Calculations on In2PAs (space group P3m1) with PET-MAD-S 1.6 (machine-learned potential) yield a relative energy taking the P-3m1 atomic ordering with 12% unlike-species pairs as zero of 0.603 meV/atom. With r²SCAN, we obtain for delafossite LaCuO2 (space group R-3m) (-3% biaxial strain in the (11-20) plane) an effective mass of electrons of 0.65 mₑ. Calculations on BaCaSeTe (space group Cm) with vdW-DF (remark: doubtful: it includes the strain energy of another functional's geometry) yield a ΔE_f of -2.1 eV per atom. With optB88-vdW, we obtain for LaTlS2 (space group R-3m) a reciprocal of the direction-averaged inverse hole effective mass of 0.392 mₑ, a Voigt–Reuss–Hill shear modulus of 23.10 GPa, a modulus of elasticity (Hill average) of 59.08 GPa, an elastic stiffness constant C11 of 81.18 GPa and an elastic stiffness constant C12 of 26.99 GPa. Calculations on LiRuC2O6 (space group R-3) with PBEsol yield a polycrystalline shear wave velocity of 3.342 km s⁻¹ and a Debye temperature from elastic wave velocities of 529.2 K. With Hartree-Fock, we obtain for LuAlO3 (space group R3m) a median photon energy hν for optical transitions of 20.89 eV. Calculations on Ag3BiSe4 (space group Pmn21) with r²SCAN yield a ΔE_f of -0.1 eV per atom. Calculations on Li4SiGeS6 (space group P1) with PET-OMat-S (machine-learned potential) yield an average volume per atom of 20 Å³ per atom. Calculations on SiCl2F3I (space group Cmce) (under 2 GPa) with r2SCAN+D3(BJ) yield a cell parameter a of 6.100 angstrom, a lattice parameter b of 8.185 angstrom, a c lattice constant of 22.46 angstrom, a ρ_calc of 3.351 g cm⁻³, a mean NN distance of 1.953 angstrom and a shortest Cl–neighbor distance in the first coordination shell of 2.477 angstrom. With MS2, we obtain for Cu2C2N2SeS (space group P3m1) (remark: doubtful: it includes the strain energy of another functional's geometry) a ΔE_f of 0.3 eV per atom. Calculations on W5Ir (space group Cmmm) with HSE06 yield a ΔE_f of 0.1 eV per atom. With TM, we obtain for Hg3Sn2Se5 (space group I4/mmm) (remark: doubtful: it includes the strain energy of another functional's geometry) a ΔE_f of -0.2 eV per atom. Calculations on PtCoSn (space group C2/m) with r²SCAN yield a mean density of states in a window of roughly ±0.2 eV centred on E_F of 0.453 states/eV per atom, a spin polarisation in the vicinity of the Fermi level of -8.05 % and a largest atomic spin magnetic moment of 1.653 Bohr magnetons. With PBEsol, we obtain for InGaPAs (space group Pmn21) (remark: without LO-TO splitting) an ω_max(Γ) of 349 1/cm. Calculations on LiZn2ScO4 (space group I-42m) with PBEsol yield a ρ_calc of 4.297 g cm⁻³, a mean NN distance of 1.976 angstrom, a cell parameter a of 4.554 angstrom, a c lattice constant of 9.190 angstrom and an avg. NN distance at the Sc site (4 neighbors) of 1.982 angstrom. Calculations on B3AlAs4 (space group Amm2) with PBEsol yield a theoretical direct band gap of 0.459 eV. Measurements on MgTe (P63mc) find a volume of 33.00 Å³/atom (diffraction). With LDA, we obtain for MgTe (space group F-43m) an average volume per atom of 32 Å³ per atom. With PBEsol, we obtain for Zr2GeP3 (space group P-4m2) (in the Zr2GeAs3 lattice) a mean density of states in a window of roughly ±0.2 eV centred on E_F of 0.345 states/eV per atom. With PBEsol, we obtain for Sc5Co4Cu (space group P4/mmm) a mean density of states in a window of roughly ±0.2 eV centred on E_F of 0.518 states/eV per atom. Calculations on MgMnCoPt (space group P-42m) ((100) biaxial strain, ε = +1%) with r²SCAN yield a mean density of states in a window of roughly ±0.4 eV centred on E_F of 0.623 states/eV per atom, a spin polarisation in the vicinity of the Fermi level of -38.75 %, a largest atomic spin magnetic moment of 3.752 Bohr magnetons, a strain energy of 1.170 meV/atom and an average in-plane stress (σ_xx + σ_yy)/2 (tensile > 0) of 1.335 GPa. With r²SCAN, we obtain for TiPt7 (space group I4/mmm) (under biaxial strain of +1% in the (001) plane, other dimensions fixed) a theoretical band gap of 0.0 eV. With mBEEF, we obtain for Ru7Co (space group Fm-3m) (remark: doubtful: it includes the strain energy of another functional's geometry) a ΔE_f of 0.2 eV per atom. With PBEsol, we obtain for Zr2Ti3Ge4 (space group P21/c) ((001) biaxial strain, ε = +2.4%) an average volume per atom of 17 Å³ per atom. In the lab, Al2Ge2O7 (C2/c) shows a volume of 11.39 Å³/atom (diffraction). Calculations on Al2Ge2O7 (space group C2/c) with LDA yield an average volume per atom of 11 Å³ per atom. With HSE06, we obtain for TiOsFeAl (space group F-43m) ((001) biaxial strain, ε = +3.6%) a theoretical band gap of 0.0 eV. Calculations on MnAlB (space group C2/m) with PET-OMat-S (machine-learned potential) yield a lowest q = 0 optical phonon frequency ν_opt (minus sign if imaginary) of 241.7 1/cm. Calculations on Co2CuPtPd2Si6 (space group Pm) with MACE-MPA-0 (machine-learned potential) yield a lowest q = 0 optical phonon frequency ν_opt (minus sign if imaginary) of 53.57 1/cm. Measurements on unstrained LuTaO4 (P2/c) find a volume of 11.92 Å³/atom (diffraction). With r²SCAN, we obtain for LuTaO4 (space group Cmc21) (uniaxial strain ∥ [001]: +2%) an average volume per atom of 13 Å³ per atom. Calculations on YAl2BN4 (space group P2/m) with PBEsol yield an average volume per atom of 10 Å³ per atom. Calculations on SrLiZnAs2 (space group I-4m2) (on the lattice of SrPdZnAs2) with LDA yield a theoretical band gap of 0.0 eV. Calculations on FeNi4 (space group I4/m) with MACE-MPA-0 (machine-learned potential) yield a bulk modulus B_0 of 202 GPa. Calculations on In2AlPAs2 (space group Pm) (uniaxial strain ∥ [001]: +2%) with AM05 yield a theoretical band gap of 0.4 eV.